Simulation summary

- TiPt3Si4 [Pm], -1.5% biaxial strain in the (001) plane: PBE (remark: doubtful: the average over energy may be far from the value at the Fermi level itself, and can even change the other way) density of states N(E) averaged over approximately EF ± 0.2 eV 0.569 states/eV per atom
- Al₂LuO₆Y [P-3m1, no. 164], (0001) in-plane biaxial strain of -1.6%: PBE harmonic average of the effective mass of holes over crystal directions 1.221 m0, strain energy per atom 4.773 meV/atom, mean in-plane normal stress in the tension-positive convention -3.979 GPa
- Ba2TiSnO6 [Pmm2]: r²SCAN longest Ti bond length in the first coordination shell 2.039 Å
- Ca2GeO4 [P21/c]: PBEsol (remark: doubtful) harmonic average of the effective mass of holes over crystal directions 7.166 m0
- Ga₂NP [P3m1, no. 156]: PET-OMat-S (machine-learned potential) E_f -0.21 eV per atom
- Nb₂O₁₀TaV [Pm, no. 6], P = 4 GPa: PBEsol a-axis lattice constant 3.886 Å, length of lattice vector b 3.746 Å, unit-cell parameter c 12.58 Å, volumetric mass density 5.241 g/cc, mean distance to the closest neighbouring atom 1.824 Å, shortest O nearest-neighbour distance 1.605 Å
- IrNiPt₂Si₄ [Pm, no. 6], (100) in-plane biaxial strain of -0.75%: PBE volume per atom 14.3 Å³ per atom
- GeSi₂ [I-4m2, no. 119], uniaxial strain ε = +2% along [001]: PBEsol me* 0.27 m0
- CSi [P6₃mc, no. 186], initial space group P63mc, form 1: HSE06@PBE calculated bandgap energy 2.92 eV; vs measured: CSi (phase not stated): band gap = 2.86 eV (298 K, one of two polymorphs)
- cristobalite-type AlO₄P [I-4, no. 82]: PBE static k value 3.8; vs measured: AlO4P (phase not stated): static permittivity = 3 (microwave dielectric ceramic)
- AgCl₆Cs₂Sb double perovskite, (001) in-plane biaxial strain of -1.5%: PBE strain energy per atom 2.333 meV/atom, mean in-plane normal stress in the tension-positive convention -0.814 GPa
- HfO₆Pb₂Sn [Pmm2, no. 25]: CHGNet 0.3.0 (machine-learned potential) volume per atom 14.4 Å³ per atom
- WAsBr, sheet, +1% biaxial strain in its plane: PW91 (remark: doubtful) density of states N(E) averaged over approximately EF ± 0.2 eV 0.243 states/eV per atom
- ClCu₂Li₂N [Immm, no. 71], (010) in-plane biaxial strain of +1%: PBE (remark: doubtful) me* 0.67 m0
- MgO₂Zn [R-3m, no. 166]: PBEsol bulk modulus B 173 GPa
- CuO₂Sn [P4mm, no. 99], lattice parameters set to SnCdO₂ values: r2SCAN+D3(BJ) mean magnitude of the group velocity on the Fermi surface 3.522 10⁵ m/s
- O₈Si₃Sn [P3, no. 143]: PBEsol frequency of the lowest Γ-point optical mode (negative values denote imaginary frequencies) -60.06 1/cm
- S₃SeZr₂ [P-6m2, no. 187]: PBE+D3(BJ) (remark: doubtful) density of states N(E) averaged over approximately EF ± 0.4 eV 0.257 states/eV per atom
- As₂O₅Si [Cmc2₁, no. 36], lattice parameters set to Sb₂SiO₅ values: PBE0@PBE calculated direct gap Eg,dir 5.476 eV
- Al₄AsP₂Sb [Pmm2, no. 25]: PBE frequency of the lowest Γ-point optical mode (negative values denote imaginary frequencies) 71.34 1/cm
- PbCdSSe [Pmm2]: WC E_f -0.51 eV per atom
- N₂TaW [P3m1, no. 156]: PBEsol E_f -0.51 eV per atom
- Ta2WCN2 [Amm2], +1.5% uniaxial strain along [010]: PET-OMAD-S (machine-learned potential) volume per atom 11.3 Å³ per atom
- L12 Fe₃Pt: vdW-DF-cx volume per atom 12.4 Å³ per atom; vs measured: volume = 14.49 Å³/atom (diffraction)
- MoN₂W [P3m1, no. 156], (10-10) in-plane biaxial strain of +2%, no out-of-plane cell relaxation: PET-MAD-S 1.6 (machine-learned potential) strain energy per atom 19.97 meV/atom, mean in-plane normal stress in the tension-positive convention 12.81 GPa
- tetragonal KNbO₃, (001) in-plane biaxial strain of -1.6%: PBE calculated bandgap energy 1.65 eV
- Co₂Mn₃Ni [P-3m1, no. 164]: SevenNet-0 (machine-learned potential) frequency of the lowest Γ-point optical mode (negative values denote imaginary frequencies) 77.86 1/cm
- SrCaRu2O6 [I-42m], -1.5% uniaxial strain along [110]: PET-OMat-S (machine-learned potential) strain energy per atom 2.177 meV/atom, uniaxial stress (+ tensile, − compressive) -3.819 GPa
- MgPbS₂ [R3m, no. 160], P = 4 GPa: LDA a-axis lattice constant 3.895 Å, unit-cell parameter c 22.70 Å, volumetric mass density 4.938 g/cc, mean distance to the closest neighbouring atom 2.456 Å, shortest Pb nearest-neighbour distance 2.680 Å, longest Pb bond length in the first coordination shell 2.680 Å
- AlN [P-6m2, no. 187]: rVV10 bulk modulus B 92 GPa; vs measured: AlN (wurtzite, P63mc): bulk modulus = 210 GPa (derived from measured elastic constants)
- AsINiPt [P3m1, no. 156]: SevenNet-0 (machine-learned potential) (remark: without LO-TO splitting) highest phonon wavenumber at q = 0 (without LO–TO splitting) 227 1/cm
- K3MnCo2F9 [P63/mmc]: PBE+U E_f -2.78 eV per atom